Computed values

When LaMn2GeP in I4mm is calculated with r²SCAN, the B0 is 74 GPa.
We ran r²SCAN on TaNiGe in Pnma and found that its B0 is 218 GPa.
When Y5Sc5Si6 in Amm2 is calculated with r²SCAN, the B0 is 83 GPa.
When ZrTiCo4 in F-43m is calculated with r²SCAN, the B0 is 170 GPa.
We ran r2SCAN+rVV10 on HfNb2Te2 in I4/mmm and found that its B0 is 64 GPa.
We ran r2SCAN+rVV10 on SrPdSb in P-6m2 and found that its B0 is 61 GPa.
We ran r²SCAN on Ru3Rh5 in Pmm2 and found that its B0 is 302 GPa.
We ran r²SCAN on CaMgAg in Pnma and found that its B0 is 42 GPa.
We ran r2SCAN+rVV10 on K2S in P6_3/mmc and found that its B0 is 24 GPa.
We ran r2SCAN+rVV10 on Ta2MoSeS5 in Cm and found that its B0 is 53 GPa.
When Rh3Pb2S2 in R-3m is calculated with r²SCAN, the B0 is 96 GPa.
When Hf2Fe3Ir in R-3m is calculated with r²SCAN, the B0 is 180 GPa.
When Ca6Pt2N in P2_1/c is calculated with r²SCAN, the B0 is 42 GPa.
When Sr2Pd4SnAs3 in P-4m2 is calculated with r²SCAN, the B0 is 91 GPa.
We ran r²SCAN on Ta4Cu3 in P6/mmm and found that its B0 is 201 GPa.
We ran r²SCAN on LaNb2Ru2 in I4/mmm and found that its B0 is 140 GPa.
We ran r²SCAN on Ag5Au6Al in Cmmm and found that its B0 is 129 GPa.
We ran r²SCAN on hexagonal Fe2P and found that its B0 is 226 GPa. When Fe2P (P-62m) is measured, the bulk modulus is 165 GPa (powder).
We ran r²SCAN on IrCuZnGa in I-4m2 and found that its B0 is 185 GPa.
When rock salt RbH in Fm-3m is calculated with r2SCAN+rVV10, the B0 is 13 GPa. Experimentally, it has a bulk modulus of 10 GPa (powder, high-pressure X-ray diffraction).
We ran r²SCAN on Y3IrGa3Ge2 in P-62m and found that its B0 is 99 GPa.
When YZr2Zn3 in P4/mmm is calculated with r²SCAN, the B0 is 94 GPa.
When CaZnTi2O6 in C2/c is calculated with r²SCAN, the B0 is 88 GPa.
We ran r²SCAN on Hf2Ni2Pd in P4/mbm and found that its B0 is 173 GPa.